DFT results

With r2SCAN, we obtain for GaAl2PAs2 (space group #119) (under uniaxial strain of +2% in the [001] direction) (remark: without LO-TO splitting) an ω_max(Γ) of 422 cm-1.
With PET-OMat-S (machine-learned potential), we obtain for CdSnAsSb (space group R3m) (+3% uniaxial strain along [0001]) (remark: without LO-TO splitting) an ω_max(Γ) of 203 cm-1.
Calculations on Y3Pd2Cu (space group #123) with PET-OMat-S (machine-learned potential) (remark: without LO-TO splitting) yield an ω_max(Γ) of 161 cm-1.
Calculations on L12 Ni3Fe (space group Pm-3m) (-1.2% biaxial strain in the (001) plane) with r2SCAN (remark: without LO-TO splitting) yield an ω_max(Γ) of 302 cm-1.
Calculations on Y2B (space group #166) with r2SCAN (remark: without LO-TO splitting) yield an ω_max(Γ) of 444 cm-1.
Calculations on 2H-MoTe2 (space group #194) (+1% uniaxial deformation along [11-20], cell otherwise fixed) with rev-vdW-DF2 (remark: without LO-TO splitting) yield an ω_max(Γ) of 282 cm-1. Measurements on unstrained MoTe2 (P63/mmc) find a highest zone-centre phonon of 290 cm⁻¹ (micro-Raman).
Calculations on CuCrSe2 (space group #160) (at 5 GPa) with PBEsol (remark: without LO-TO splitting) yield an ω_max(Γ) of 300 cm-1.
Calculations on rhombohedral BaTiO3 (under uniaxial strain of +1.5% in the [11-20] direction) with PBEsol (remark: without LO-TO splitting) yield an ω_max(Γ) of 521 cm-1. Measurements on unstrained BaTiO3 (R3m) find a highest zone-centre phonon of 522 cm⁻¹ (single crystal, Raman scattering).
Calculations on Zr2AuAg (space group Cmmm) with HSE06 (remark: doubtful: it relaxed to a cell whose proportions differ from the given one's by over 8%; without LO-TO splitting) yield an ω_max(Γ) of 218 cm-1.
With HSE06, we obtain for Hf2N2Se (space group P63/mmc) (-0.75% biaxial strain in the (0001) plane) (remark: without LO-TO splitting) an ω_max(Γ) of 652 cm-1.
Calculations on RaAl2Br6 (space group #146) (cell parameters taken from RaGa2Br6) with HSE06+D3(BJ) (remark: without LO-TO splitting) yield an ω_max(Γ) of 468 cm-1.
Calculations on MnTe (space group #136) with r2SCAN (remark: not the ground state; without LO-TO splitting) yield an ω_max(Γ) of 192 cm-1. In experiments on MnTe (F-43m), the highest zone-centre phonon is 190 cm⁻¹ (film, 17 K, Raman scattering).